Computed values

## Rh-Fe-Al compound Rh2FeAl in Fm-3m, #225, elements: metals
DFT (r2SCAN) results
formation energy E_f of the most favorable swap defect between two different elements: 0.27 eV

## orthorhombic Bi2Se3 in Pnma
an optimally tuned hybrid (PBE-based, with a spin-orbit correction) results
computed optimally tuned hybrid-functional separation between the lowest direct gap and the fundamental gap: 0.04 eV

## W8TaGaSe3S15 in P3m1, #156
r2SCAN+rVV10 results
remark: with spin-orbit coupling
ΔE vs. competing phases: 51 meV atom⁻¹

## barium hafnium vanadium oxide BaHfV2O8 in C2/m, #12, (001) face
DFT (r2SCAN) results
specific surface energy: 0.63 J m-2

## Ti2Hf7Ge2N8 in P-6m2, #187
DFT (r2SCAN) results
mean atomic volume: 12.4 Å³ per atom

## bismuth copper chloride BiCuCl4 in P2_1/c, #14
DFT (r2SCAN) results
net spin moment: 0.00 μB/atom

## Rb3As2Cl9 in P-3m1, #164
r2SCAN+rVV10 results
modulus of rigidity (G): 11 GPa
modulus of elasticity: 28 GPa

## beryllium platinum bromide BePtBr6 in P-1, #2, (100) face
DFT (r2SCAN) results
E_vac − E_VBM: 6.88 eV

## Y3SbO6 in C2/c
hybrid DFT (HSE06) results
computed electronic band gap: 3.48 eV

## Pd-Cu-Ag compound Pd2CuAg in R-3m, #166, (10-14) face
r2SCAN+rVV10 results
work function Φ: 4.96 eV

## calcium titanium oxide Ca2TiO4 in Pbca, #61, (010) face
DFT (r2SCAN) results
specific surface energy: 0.96 J m-2

## yttrium aluminum hafnium oxide YAlHf2O7 in Cmcm, #63
DFT (r2SCAN) results
density ρ: 7.91 g/cm3
ΔE vs. competing phases: 26 meV atom⁻¹
cohesive energy: 7.38 eV atom⁻¹

## scandium nitride Sc5N7 in P4/mmm, #123
r2SCAN+rVV10 results
remark: metallic, and in good metals electrons carry most of the heat
Debye-averaged speed of sound: 3.62 km/s
highest acoustic velocity v_max over all propagation directions: 10.05 km/s
minimum acoustic velocity v_min over all propagation directions: 1.76 km/s
characteristic acoustic impedance of the polycrystalline material: 27.2 MRayl
minimum lattice thermal conductivity at room temperature (Cahill model): 1.26 W/m-K

## Sr4GeO6 in R-3c, #167
DFT (r2SCAN) results
formation energy per atom: -2.74 eV atom⁻¹

## sodium niobium fluoride NaNbF6 in R-3, #148
optB86b-vdW results
net spin moment: 0.00 μB/atom

## barium titanium niobium oxide Ba6Ti4Nb4O19 in Cm, #8
DFT (r2SCAN) results
formation energy per atom: -3.13 eV atom⁻¹

## calcium silver tantalum oxide Ca2AgTaO6 in P2_1/m, #11
DFT (r2SCAN) results
formation energy per atom: -2.50 eV atom⁻¹

## cesium arsenide Cs2As3 in Fddd, #70
the study of doping limits (r2SCAN, against HSE06's band edges) results
EF − EV at the p-type doping limit: -0.27 eV
n-type doping limit below the conduction band minimum: -0.44 eV

## scandium copper silicide Sc2CuSi in P2_1/m, #11
r2SCAN+rVV10 results
formation energy per atom: -0.58 eV atom⁻¹

## strontium nickel ruthenium oxide Sr2NiRuO6 in I4/m, #87
DFT (r2SCAN) results
formation energy per atom: -2.01 eV atom⁻¹

## NbTaTe2S2 in P-3m1, #164
optB86b-vdW results
net spin moment: 0.00 μB/atom

## B2O3 in P-6, #174
DFT (r2SCAN) results
mean atomic volume: 14.2 Å³ per atom
observed: B2O3 (P3121): volume = 9.05 Å³/atom (diffraction)

## In-Bi compound InBi in P4/nmm, #129
r2SCAN+rVV10 results
density ρ: 8.82 g/cm3
ΔE vs. competing phases: 12 meV atom⁻¹
cohesive energy: 2.62 eV atom⁻¹
Fermi-level density of states: 0.23 per eV per atom

## Al5Ir5Os5Ti2ZrHf2 in P4mm, #99
hybrid DFT (HSE06) results
computed electronic band gap: 0.00 eV